formula & symmetry & case & lab value & method & remark & result \\
\hline
tetragonal TiCa$_2$GeO$_6$ & P4/mmm & - & - & DFT-r2SCAN & - & calculated lowest direct bandgap 2.989 eV \\
WS$_2$ (tungsten disulfide) & - & 2D form, strained +4.8% along both in-plane axes & - & DFT-PBEsol & - & ionization potential 5.5 eV \\
rhombohedral FeBi$_2$ScO$_6$ & R3 & +0.75% strain applied along the [0001] axis & - & optB88-vdW & not the ground state & largest atomic spin magnetic moment 3.928 μB \\
TlGaSeTe & P4/mbm & - & - & DFT (LDA) & - & E$_f$ -0.4 eV/atom \\
Na2MnF6 & Fm-3m & - & - & DFT-r2SCAN & - & mean atomic volume 12 Å^3/atom \\
rhombohedral LaCsS$_2$ & R$\bar{3}$m & +3% biaxial (0001) strain at constant perpendicular cell length & - & DFT-PBE & - & calculated bandgap energy 2.6 eV \\
KMo2O4 & Fd-3m & - & - & SCAN & not the ground state & largest atomic spin magnetic moment 2.241 μB \\
tetragonal MnO (manganese(II) oxide) & P4$_2$/mmc & - & - & SevenNet-0 (machine-learned potential) & not the ground state & lowest Γ-point phonon frequency excluding acoustic modes (imaginary reported as negative) 92.44 1/cm \\
bcc Fe & Im-3m & +0.75% uniaxial strain along [110] & unstrained Fe (Im-3m): volume 11.84 Å³/atom (diffraction) & MEAM (force field) & - & mean atomic volume 12 Å^3/atom \\
antifluorite magnesium germanide & - & - & bulk modulus 54.6 GPa (single crystal, from measured single-crystal elastic constants) & CHGNet 0.3.0 (machine-learned potential) & - & bulk modulus B 64 GPa \\
hexagonal ZrN (zirconium nitride) & P6$_3$/mmc & under uniaxial strain of +1.5% in the [11$\bar{2}$0] direction, other dimensions fixed & unstrained ZrN (Fm-3m): band gap 0 eV (a metal, no gap) & AM05 & - & calculated bandgap energy 0.0 eV \\
monoclinic MoW$_2$S$_3$Se$_3$ & Cm & +1.6% biaxial strain parallel to (001) & - & HSE06@PBE & - & calculated bandgap energy 1.4 eV \\